Formula; Space group; observed; Theory; Mean atomic volume [Å³/atom]
Al1 Au1 Cu1 In1 Te4; C2; -; PET-OMat-S (machine-learned potential); 31.1
O1 Zr2; P4₂/mnm; -; HSE; 15.8
Cl1 H2 Ho1 O2; P2₁/m; volume = 11.86 Å³/atom (140 K, diffraction); r²SCAN; 11.8
B2 Co2 La1; I4/mmm; -; GGA-PBEsol; 12.9
Ba2 Cu1 O7 Si2; P4̄2₁m; volume = 15.19 Å³/atom (diffraction); r2SCAN+D4; 15.1
Ba2 Bi1; I4/mmm; -; PET-OMat-S (machine-learned potential); 46.4
Co4 Mn2 Pb1 Sb1; P4/mmm; -; SevenNet-0 (machine-learned potential); 13.8
La4Pd4ZnSn3; Pm; -; r²SCAN; 23.9
Ag1 In1 Ni1 Pd2; Cm; -; GGA-PBEsol; 15.6
Ag3 Cd1 Cu2 Mg2; C222; -; HSE; 16.9
Mg3ZnSe4; I-42m; -; HSE; 25.5
Al1 Ga2 Hf1 Zn3; C2/m; -; GGA-PBEsol; 17.5
ordered MoSe₀.₂₅S₀.₅Te₁.₂₅; Cm; -; rev-vdW-DF2; 23.0
NiAs-type ZrTe; -; volume = 22.75 Å³/atom (diffraction); HISS+SOC; 23.5
Ir2PbGe; Pmc21; -; r²SCAN; 18.7
Ag3Cu; P63/mmc; -; GGA-PBEsol; 15.4
AuAg; Imma; -; r²SCAN; 17.4
Ag1 Au5 Sc6; Cmmm; -; GGA-PBEsol; 19.0
Pd1 Sc1 Si1; P6̄m2; -; r2SCAN+SOC; 16.6
C2 Ga1 O2 Sc1 Y2; P2/m; -; r²SCAN; 14.7
Fe3 W1; Pm3̄m; -; EAM (force field); 12.2
Br6 Mg2 Ni1; C2/m; -; HSE06+D3; 26.4
B4 C2 Ce2 Co1 Ir3; C222; -; MACE-MPA-0 (machine-learned potential); 12.3
Cd2 Sr1; Imma; volume = 28.46 Å³/atom (diffraction); r2SCAN+D3(BJ)-ATM; 28.4
ordered BaSn₀.₂₅Si₀.₅Ge₂.₂₅; Cm; -; PET-MAD-S 1.6 (machine-learned potential); 25.7
Ca1 Pd1 Y2; P4/mmm; -; MACE-MPA-0 (machine-learned potential); 29.8
cementite (Fe₃C); Pnma; volume = 9.69 Å³/atom (240 K, diffraction); HSE; 10.2
Hf1 N2 Ta1; P3̄m1; -; r²SCAN; 11.3
Ca1 Sr2 Zn9; C2/m; -; SevenNet-l3i5 (machine-learned potential); 20.5
CsSrCl3; P4/mbm; -; GGA-PBEsol; 34.1
Cd3HgTe4; P3m1; -; GGA-PBEsol; 34.3
Ti6GaN; R-3; -; r²SCAN; 15.2